* Li3Rh (space group Fm-3m): DFT (r2SCAN) calculated density 3.85 g/cc, cohesive energy of the solid 2.55 eV per atom, DOS(EF) 0.22 per eV per atom
* LiTiRuO4 (space group Imm2, no. 44): DFT (r2SCAN) enthalpy of formation -2.29 eV per atom
* Mn2AlTe4 (space group I-4, no. 82): DFT (r2SCAN) net magnetization 1.29 μB per atom
* AcSn2Br7 (space group Cc, no. 9): r2SCAN+rVV10 enthalpy of formation -1.42 eV per atom
* ZrGeBr6 (space group R-3): HSE06+D3 enthalpy of formation -1.13 eV per atom
* CsAgCl3 (space group I4/mmm): HSE06+D3 enthalpy of formation -1.25 eV per atom
* HfVGe (space group I4/mmm, no. 139): DFT (r2SCAN) bulk modulus K 165 GPa
* CrBTeO5 (space group P21/m, no. 11): r2SCAN+U V/N 11.9 Å³/atom
* Ta2WGeC (space group Cmcm, no. 63): DFT (PBE) enthalpy of formation -0.31 eV per atom
* KLa3P2S2 (space group R-3m, no. 166): r2SCAN+rVV10 V/N 28.2 Å³/atom
* Ca2MnFeSn2 (space group P-4m2, no. 115): DFT (r2SCAN) V/N 24.5 Å³/atom
* t-ZrO2: DFT (r2SCAN) (remark: without LO-TO splitting) highest Γ-point phonon frequency 647 cm^-1 [expt.: highest zone-centre phonon = 648 cm⁻¹ (tetragonal, powder, Raman spectroscopy)]
* rock-salt NpO (space group Fm-3m): DFT (r2SCAN) largest atomic magnetic moment 3.08 μ_B, Js 0.00 T, magnitude of the spin polarisation P at the Fermi energy 0.0 %, E(lowest non-FM order) − E(FM) -69 meV per magnetic atom
* Mn2Ga (space group P6/mmm, no. 191): DFT (PBE) calculated density 7.58 g/cc, formation energy with respect to competing phases 86 meV atom⁻¹, cohesive energy of the solid 3.48 eV per atom, DOS(EF) 0.67 per eV per atom
* YAuTe2 (space group C2/m, no. 12): rev-vdW-DF2 enthalpy of formation -0.76 eV per atom
* CaCuN (space group P4/mmm, no. 123): DFT (r2SCAN) calculated density 4.26 g/cc, formation energy with respect to competing phases 89 meV atom⁻¹, cohesive energy of the solid 4.16 eV per atom, DOS(EF) 0.15 per eV per atom
* NaLaNiO4 (space group P4/nmm, no. 129): r2SCAN+rVV10 (remark: the magnetic order is undecided) largest atomic magnetic moment 0.07 μ_B, Js 0.01 T, magnitude of the spin polarisation P at the Fermi energy 42 %, E(lowest non-FM order) − E(FM) 0.0 meV per magnetic atom
* RaSrSF2 (space group P4/nmm, no. 129): r2SCAN+rVV10 calculated density 5.84 g/cc, formation energy with respect to competing phases 88 meV atom⁻¹, cohesive energy of the solid 5.09 eV per atom
* K2S2O6 (space group P-3m1, no. 164): DFT (PBE) net magnetization 0.00 μB per atom
* V2MoB6 (space group P6/mmm, no. 191): DFT (r2SCAN) V/N 8.1 Å³/atom
* IrGe4 (space group P3121, no. 152): DFT (r2SCAN) calculated band-gap energy 0.00 eV
* hexagonal antiperovskite Ba3SbN: r2SCAN+rVV10 enthalpy of formation -1.13 eV per atom
* Sr2AuAs (space group Fm-3m): DFT (r2SCAN) calculated density 6.74 g/cc, formation energy with respect to competing phases 41 meV atom⁻¹, cohesive energy of the solid 3.58 eV per atom
* MgBe4TeSe4 (space group P21, no. 4): HSEsol V/N 19.4 Å³/atom